- delta-ZrH2 (Fm-3m): LDA atomic volume 8.9 Å³/atom; vs experiment: ZrH2 (I4/mmm): volume = 9.09 Å³/atom (diffraction)
- ordered In<sub>0.5</sub>Ga<sub>0.5</sub>P<sub>0.5</sub>Sb<sub>0.5</sub> (P3m1), (0001) in-plane biaxial strain of +1%: PBE atomic volume 28.8 Å³/atom
- ordered Ge<sub>0.5</sub>Si<sub>0.5</sub>C (R3m): PBE+D3(BJ) atomic volume 15.0 Å³/atom
- ordered Ti<sub>0.5</sub>Hf<sub>0.5</sub> (Pmm2): PET-MAD-S 1.6 (machine-learned potential) atomic volume 19.9 Å³/atom
- cubic Ti<sub>3</sub>Sb, uniaxial [110] strain of -2%: PET-OMAD-S (machine-learned potential) atomic volume 17.0 Å³/atom; vs experiment: unstrained Ti3Sb (Pm-3n): volume = 17.76 Å³/atom (diffraction)
- S (P3<sub>1</sub>21): LDA (remark: doubtful: it relaxed to a cell whose proportions differ from the given one's by over 8%) atomic volume 20.7 Å³/atom; vs experiment: S (Fddd): volume = 25.76 Å³/atom (298 K, diffraction)
- ordered Ga<sub>0.5</sub>Al<sub>1.5</sub>O<sub>3</sub> (R-3): PBE atomic volume 9.6 Å³/atom
- Si<sub>2</sub>Bi<sub>2</sub>O (I4/mmm), pressure: 2 GPa: PBE+D3(BJ) atomic volume 28.4 Å³/atom
- tetragonal perovskite PbTiO<sub>3</sub>, uniaxial [100] strain of +2.4%: PBEsol atomic volume 12.6 Å³/atom; vs experiment: unstrained PbTiO3 (P4mm): volume = 12.68 Å³/atom (298 K, diffraction)
- ordered Zr<sub>0.5</sub>Ti<sub>0.5</sub>N (P4/mmm), (110) in-plane biaxial strain of +1%: SevenNet-l3i5 (machine-learned potential) atomic volume 11.3 Å³/atom
- ordered GaTe<sub>0.25</sub>Se<sub>0.5</sub>S<sub>0.25</sub> (P3m1): r²SCAN+D3(BJ) atomic volume 25.2 Å³/atom
- ordered ZnSe<sub>0.2</sub>Te<sub>0.8</sub> (C2/m): revPBE atomic volume 23.5 Å³/atom
- ordered W<sub>0.5</sub>Mo<sub>0.5</sub>N (P3m1), (0001) in-plane biaxial strain of -1.5%: PBEsol atomic volume 11.3 Å³/atom
- MgHg2Se3 (Immm): PBEsol atomic volume 22.3 Å³/atom
- MnFe2Si (R-3m), +0.75% biaxial strain in the (11-20) plane: MACE-MPA-0 (machine-learned potential) atomic volume 11.0 Å³/atom; vs experiment: unstrained MnFe2Si (Fm-3m): volume = 10.92 Å³/atom (diffraction)
- AuAsSSe (R3m), pressure: 3 GPa: PBEsol atomic volume 22.2 Å³/atom
- W<sub>4</sub>Hf<sub>3</sub>Si<sub>5</sub> (Cm), (001) in-plane biaxial strain of +1.5%: PET-OMAD-S (machine-learned potential) atomic volume 16.6 Å³/atom
- ordered In<sub>0.4</sub>Ga<sub>0.4</sub>Al<sub>0.2</sub>N (C222<sub>1</sub>): GFN1-xTB (tight binding) atomic volume 14.4 Å³/atom
- Hg3Zn5Se8 (Pm), -1% biaxial strain in the (001) plane: PET-MAD-S 1.6 (machine-learned potential) atomic volume 24.9 Å³/atom
- TaNbS<sub>5</sub> (I4mm): PET-OMAD-S (machine-learned potential) atomic volume 33.5 Å³/atom
- Cs<sub>2</sub>ZnS<sub>2</sub> (Ibam): LDA atomic volume 29.6 Å³/atom
- CaPbRu<sub>2</sub>O<sub>6</sub> (I-42m): SevenNet-l3i5 (machine-learned potential) atomic volume 12.3 Å³/atom
- α-cristobalite GeO<sub>2</sub> (P4<sub>1</sub>2<sub>1</sub>2): SevenNet-0 (machine-learned potential) atomic volume 15.8 Å³/atom; vs experiment: GeO2 (P42/mnm): volume = 9.20 Å³/atom (diffraction)
- Na<sub>2</sub>MgSn (P6<sub>3</sub>/mmc), uniaxial [0001] strain of -1%: PBEsol atomic volume 26.9 Å³/atom; vs experiment: unstrained Na2MgSn (P63/mmc): volume = 27.85 Å³/atom (293 K, diffraction)